DFT results

Ag3GaAl5 (P3m1) by revTPSS => calculated band gap 0.00 eV
rhenium sulfide selenide (ReSeS) (P-1) by DFT-HSE06 => calculated band gap 1.02 eV; vs measured: ReSeS (alloy, P-1): optical gap 1.39 eV (exciton peak in optical absorption)
cubic La2O3 (Ia-3) by DFT-HSE06 => calculated band gap 4.92 eV; vs measured: La2O3 (C-form, Ia-3): optical gap 5.6 eV (film, onset of strong absorption, UV absorption edge)
ordered In₀.₂₅Ga₀.₅Al₀.₂₅As (I-42m) by DFT-HSE06 => calculated band gap 1.31 eV